- ZrTi₂Se₆ [#12], sheet, 1 monolayer: rVV10 electronic density of states near the Fermi level (within about 0.2 eV) 0.274 states/eV per atom
- YPdZnGe2 [I-4m2], neutral Zn-on-Pd antisite, 25-atom cell, from the pure elements: DFT-r2SCAN ΔEf 1.55 eV
- alpha-germanium nitride, Cr dopant on a Ge site (site 2 of 2), site fraction 1/12: MACE-MPA-0 (machine-learned potential) ΔE_sub 0.26 eV
- SrLa₄Pt₄ [#87], (100)-oriented surface, 14.3-Å-thick slab: DFT-PBEsol electronic density of states near the Fermi level (within about 0.2 eV) 0.619 states/eV per atom
- HfNb₅C₄ [#12], (100)-oriented surface, 19.9-Å-thick slab: DFT-PBEsol surface energy σ 2.40 J/m^2
- MgRh2BiO6 [R3], neutral Rh vacancy (site 1 of 2), 40-atom cell, from the pure elements: DFT-HSE06 (remark: doubtful: it includes the strain energy of another functional's geometry) ΔEf 2.93 eV
- Ti₂TaAl₉ [#12]: DFT-r2SCAN average volume per atom 15.6 Å3/atom
- Rb2ZrCl4Br2 [I4/m], Ta substituting for Zr, 1 in 4: DFT-HSE06 calculated widest gap in the density of states around EF 2.536 eV, calculated E_gap (HOMO-LUMO) 1.576 eV, cell spin magnetic moment 1 μB, maximum atom-resolved spin moment 0.738 μB [expt.: undoped Rb2ZrCl4Br2 (alloy, Fm-3m): optical gap 3.78 eV (optical band gap)]
- V₃Co₇ [#12], Ta dopant on a vanadium site (next to 12 Co), site fraction 1/9: DFT-PBEsol electronic density of states near the Fermi level (within about 0.4 eV) 1.003 states/eV per atom
- HfZrNi4 [F-43m], neutral Hf-on-Ni antisite, 24-atom cell: DFT-HSE06 electronic density of states near the Fermi level (within about 0.4 eV) 0.534 states/eV per atom
- Na₂PdH₆ [#225], (111)-oriented surface, 12.5-Å-thick slab: DFT-r2SCAN EA 2.48 eV
- Zr2WTi2C5 [R3m], neutral C vacancy (next to 3 Ti and 3 Zr), 40-atom cell: HSEsol electronic density of states near the Fermi level (within about 0.4 eV) 0.236 states/eV per atom
- SrAg₂Te₂ [#164], (11-20)-oriented surface, 6.9-Å-thick slab: DFT-r2SCAN surface energy σ 0.40 J/m^2
- BaCaCdAs₂ [#36], (010)-oriented surface, 8.8-Å-thick slab: HISS calculated smallest valence-to-conduction band gap at the same k-point 1.215 eV
- Na₂ScCrSe₄ [#10], Co dopant on a Cr site, site fraction 1/4: DFT-r2SCAN lattice parameter a 6.602 Å, b 3.858 Å, lattice constant c 7.210 Å, mean distance between the dopant and its 6 nearest neighbours 2.596 Å, ΔV/V (per-atom volumes) -0.128 %
- Cr2Ag2SbS6 [C2/m], (010) surface, 5.4 Å film: DFT (LDA) VBM depth below vacuum 5.31 eV
- ScHf₂Zr₃N₆ [#12], (010)-oriented surface, 4.8-Å-thick slab: SOGGA electron work function 3.35 eV
- CaLaNiCu [#38], (010)-oriented surface, 7.9-Å-thick slab: vdW-DF-cx electron work function 2.23 eV
- titanite-type CaGe₂O₅ [#15], K dopant on a Ca site, site fraction 1/4: LC-ωPBE calculated widest gap in the density of states around EF 8.143 eV, calculated E_gap (HOMO-LUMO) 8.143 eV, cell spin magnetic moment 1 μB, maximum atom-resolved spin moment 0.829 μB
- B2CS [I-42d]: DFT-HSE06 median optical transition energy E_med 8.770 eV
- LiAuH₂ [#166], (11-20)-oriented surface, 7.8-Å-thick slab: HSE12 (remark: doubtful: the k-points may have missed a band edge, or a crossing of bands) calculated smallest valence-to-conduction band gap at the same k-point 2.541 eV
- Co₆ZrSi₄ [#187], neutral Co-site vacancy (12-fold site), 33 atoms per supercell, pure elements as reference: r2SCAN+rVV10 ΔEf 1.42 eV
- Sc₄PdNi₂Cu [#166], Zn dopant on a Pd site, site fraction 1/4: WC (remark: doubtful: it includes the strain energy of another functional's geometry) ΔE_sub 1.12 eV
- WRh4Pt4 [I4/mmm], (110) surface, 11.5 Å film: DFT-r2SCAN average distance from each atom to its closest neighbor 2.650 Å, slab thickness between the outermost nuclei 9.633 Å, shortest interatomic distance 2.564 Å